Q: What does HSE06 give for Rb2NiO2 (space group I4/mmm, No. 139)?
A: The calculated min. direct gap is 4.09 eV.

Task: estimate the r2SCAN result for a dilute Pd solute in TaVB3 (space group Cmcm).
Answer: enthalpy of solution of Pd 1.01 eV, enthalpy of solution of Pd at saturation 1.25 eV and lattice volume change per dissolved palladium atom 2.8 Å³

Task: estimate the r2SCAN result for NbPdB (space group Cmcm, No. 63).
Answer: total magnetic moment per atom 0.00 Bohr magnetons per atom

Q: What does r2SCAN give for Er3Pd2CuIn3 (space group P-62m)?
A: The V/N is 20.8 Å³ per atom.

Task: estimate the r2SCAN+rVV10 result for LiSnCl3 (space group R-3).
Answer: self-trapping energy E_ST of a hole 1.154 eV and ε_STH − ε_VBM 2.59 eV

Q: What does r2SCAN give for the nitrogen interstitial (N_i) in SrMg4Ga2 (space group Cmmm, No. 65)?
A: The interstitial nitrogen binding energy is 1.22 eV, the ΔV_rel(N_i) is 0.7 Å³ and the total magnetic moment of the cell with one extra N atom relative to the pristine cell is 0.00 μ_B.

Task: estimate the r2SCAN result for Hf2Zr2N3 (space group C2/m).
Answer: particle elongation (Gibbs–Wulff construction) 1.03, flatness of the Wulff polyhedron 1.03, relative area of the most exposed facet family in the Wulff construction 64 %, average surface energy γ_avg of the Wulff particle 1.71 J/m^2, ΔE_f (5 nm particle) -1.476 eV atom⁻¹ and sphericity Ψ of the equilibrium particle shape 0.83

Task: estimate the r2SCAN result for the (100) face of HfTi3N4 (space group Pm-3m, No. 221).
Answer: H adsorption energy (r2SCAN) -0.32 eV, DFT-r2SCAN OH adsorption energy -1.849 eV and E_ads(H) − E_ads(OH) (r²SCAN) 1.53 eV

Q: What does r2SCAN give for Th31Zr (space group Pm-3m, No. 221)?
A: The density ρ is 11.84 g cm⁻³, the energy relative to competing phases is 14 meV/atom, the atomisation energy per atom is 5.90 eV atom⁻¹ and the density of states at the Fermi level is 1.19 per eV per atom.

Q: What does r2SCAN+rVV10 give for Cs2SnBi2 (space group Ibam)?
A: The density ρ is 5.46 g cm⁻³ and the atomisation energy per atom is 2.45 eV atom⁻¹.

Task: estimate the a Pourbaix diagram (r2SCAN+U, with tabulated energies of ions and oxides) result for Sr3ZnV12O32 (space group Cm, No. 8) (pH: 7).
Answer: Pourbaix decomposition energy at pH 7 and 1.23 V 0.13 eV atom⁻¹, fraction of non-O, non-H atoms dissolved or released as gas at pH 7 and 1.23 V 100 % and volume ratio of oxygen-containing solid products to the parent phase at pH 7 and 1.23 V 0.0

Task: estimate the r2SCAN result for Y2AgS (space group Cmcm, No. 63).
Answer: formation energy -1.29 eV atom⁻¹

Q: What does r2SCAN give for Ac4Ir6O19 (space group I23, No. 197)?
A: The formation energy is -1.93 eV atom⁻¹.

Task: estimate the r2SCAN result for CaCuGe (space group P-6m2, No. 187).
Answer: density ρ 4.90 g cm⁻³, energy relative to competing phases 21 meV/atom, atomisation energy per atom 3.78 eV atom⁻¹ and density of states at the Fermi level 0.36 per eV per atom

Q: What does evGW0 from r2SCAN give for HgBeTe2 (space group I-42d)?
A: The smallest direct gap from eigenvalue self-consistent GW0 is 2.09 eV.

Q: What does r2SCAN give for Sr5Nb5O17 (space group Pnnm, No. 58)?
A: The bulk modulus K is 118 GPa.

Q: What does HSE06 give for VO2(B) (space group C2/m)?
A: The maximum magnetic moment on an individual atom is 0.81 μ_B, the net magnetization is 0.00 T and the energy of the lowest non-ferromagnetic order relative to the ferromagnetic state is -1 meV per magnetic atom.

Task: estimate the r2SCAN result for the (010) face of Mn2Pt5Ga (space group Pbam, No. 55).
Answer: surface formation energy 1.89 J/m^2

Q: What does r2SCAN+rVV10 give for the (10-10) surface of Cs3Hg2MnCl9 (space group P-3m1)?
A: The ionisation potential from a semi-local functional is 5.64 eV and the CBM depth below vacuum (semi-local functional) is 5.49 eV.

Task: estimate the r2SCAN result for the (110) face of Cs12PdIr3F28 (space group Immm, No. 71).
Answer: surface formation energy 0.17 J/m^2

Q: What does a hydrogen-like model (on r2SCAN's band mass) give for C on As's site in ZnGaAsS (space group R3m) (remark: a hydrogen-like estimate)?
A: The acceptor level position above E_v is 0.04 eV and the distance of the deepest charge transition level from the closer band edge is 0.04 eV.

Q: What does r2SCAN give for InRuO4 (space group P2/c)?
A: The formation energy is -1.37 eV atom⁻¹.

Q: What does r2SCAN give for Sr5Sb3 (space group P6_3/mcm, No. 193)?
A: The modulus of rigidity is 21 GPa and the Young modulus is 51 GPa.

Q: What does r2SCAN give for Mg2NiNb2O8 (space group C2/c) (remark: the magnetic order is undecided)?
A: The total magnetic moment per atom is 0.15 Bohr magnetons per atom.